First-principles data

- Al<sub>3</sub>Sc<sub>3</sub>Ba<sub>4</sub>O<sub>12</sub>Te (P-43n, #218): a learned potential, on a structure that the potential relaxed and DFT didn't MLIP-relaxed volume (no DFT relaxation) 21.49 Å^3/atom, MLIP formation energy (MLIP-relaxed structure, no DFT relaxation) -3.353 eV per atom, MLIP energy above competing phases (MLIP-relaxed structure, no DFT relaxation) 116 meV/atom
- Ir<sub>4</sub>BaSb<sub>12</sub> (Im-3, #204): r2SCAN net magnetic moment μ 0.0 μ_B/atom
- PbBa<sub>3</sub>O<sub>5</sub> (Amm2, #38): a learned potential, harmonic, on a structure that the potential relaxed and DFT didn't lowest Γ-point optical phonon frequency from a machine-learned potential (negative if imaginary) -38 1/cm, highest Γ-point phonon frequency without LO-TO splitting (machine-learning potential) 648 1/cm, MLIP-predicted frequency of the softest cell-doubling mode (negative for an unstable mode) -58 1/cm, imaginary soft-mode frequency from an ML potential (most negative value, 0 if none) -58 1/cm, phonon ω<sub>max</sub> (MLIP) 740 1/cm
- cristobalite-type boron orthophosphate (I-4, #82): r2SCAN clamped-ion permittivity ε<sub>∞</sub> computed with the r2SCAN functional 2.49 [lab value: electronic permittivity 2.7 (tetragonal I-4, single crystal, in the basal plane, 300 K, FTIR reflectivity)]